DFT results

HSE06+D3 predicts that Tl2Hg3Se3S [Cc, no. 9] has a calculated bandgap of 1.80 eV.
DFT-HSE06 predicts that I6BrCl [P1] has a calculated bandgap of 1.77 eV.
DFT-HSE06 predicts that sodium tetrathioarsenate (Na3AsS4) [I-43m, no. 217] has a calculated bandgap of 2.69 eV.
DFT-HSE06 gives lithium orthothiosilicate (Li4SiS4) [P42/nmc, no. 137] a calculated bandgap of 4.89 eV.
When GaAlO3 (alloy, R-3c) is measured, the band gap is 6.45 eV (film, XPS energy-loss onset). DFT-r2SCAN predicts that monoclinic GaAlO3 has a calculated bandgap of 3.99 eV.
DFT-PBE gives KSbB2O6 [Cc, no. 9] a calculated bandgap of 2.67 eV.
DFT-HSE06 gives Na2BaHfSi2O8 [P-3, no. 147] a calculated bandgap of 5.98 eV.
r²SCAN+rVV10 gives KMnTaCl7 [P42/mmc, no. 131] a calculated bandgap of 0.66 eV.
DFT-r2SCAN gives RbKCrO4 [P3m1, no. 156] a calculated bandgap of 3.42 eV.
DFT-HSE06 predicts that NaTlBr2 [I41/amd, no. 141] has a calculated bandgap of 3.41 eV.
DFT-HSE06 gives As2OI4 [P-1, no. 2] a calculated bandgap of 2.49 eV.
DFT-r2SCAN gives Lu5IrSb2 [I4/mcm, no. 140] a calculated bandgap of 0.00 eV.
HSE06+D3 gives stannous chlorofluoride (SnClF) [Pnma, no. 62] a calculated bandgap of 4.21 eV.
DD-r²SCANH with spin-orbit coupling predicts that KMgSb [P4/nmm, no. 129] has a calculated bandgap of 2.19 eV.
DFT-r2SCAN gives PdAu2Bi3 [P63/mcm, no. 193] a calculated bandgap of 0.00 eV.
DFT-HSE06 gives Ge4P3H7 [P1, no. 1] a calculated bandgap of 0.92 eV.
DFT-r2SCAN predicts that YBC4 [I41/amd, no. 141] has a calculated bandgap of 0.00 eV.
HSEsol predicts that Cs2LiBiBr6 [Fm-3m, no. 225] has a calculated bandgap of 3.64 eV.
DFT-HSE06 predicts that Ca3B2O4F4 [C2, no. 5] has a calculated bandgap of 7.28 eV.
Experiment gives KHg (P-1) a band gap of 0 eV (a metal, no gap). DFT-r2SCAN gives KHg [P-1] a calculated bandgap of 0.00 eV.
DFT-HSE06 gives CsSnF3 [R3m] a calculated bandgap of 4.26 eV.
DFT-r2SCAN gives Ni4BeBH2 [I422, no. 97] a calculated bandgap of 0.00 eV.
DFT-HSE06 gives half-Heusler HfPtGe a calculated bandgap of 1.50 eV.
DFT-r2SCAN predicts that K2Pb2O3 [I213, no. 199] has a calculated bandgap of 1.99 eV.
DD-r²SCANH with spin-orbit coupling predicts that La2BrCl2 [C2/m, no. 12] has a calculated bandgap of 0.91 eV.
GW (G0W0@r²SCAN) gives ordered Rb0.5K1.5S [R3m, no. 160] a calculated bandgap of 4.13 eV.
DFT-r2SCAN gives Mn8CoGa [Pmn21, no. 31] a calculated bandgap of 0.00 eV.
Experiment gives Cu2CdSiS4 (orthorhombic, Pmn21) a band gap of 2.45 eV. r²SCAN+rVV10 predicts that Cu2CdSiS4 [I-42m, no. 121] has a calculated bandgap of 1.42 eV.
DFT-PBE gives strontium thioindate (SrIn2S4) [Cccm, no. 66] a calculated bandgap of 2.15 eV.
Measurements on AgSbO3 (Fd-3m) find a band gap of 2.3 eV (powder, spectroscopic ellipsometry). DFT-HSE06 gives defect pyrochlore silver metaantimonate a calculated bandgap of 2.16 eV.
DFT-HSE06 predicts that LiGeBO4 [I212121] has a calculated bandgap of 5.95 eV.
When TlInS2 (C2/c) is measured, the band gap is 2.2 eV (indirect). HSEsol gives thallium indium sulfide (TlInS2) [I-4m2, no. 119] a calculated bandgap of 2.02 eV.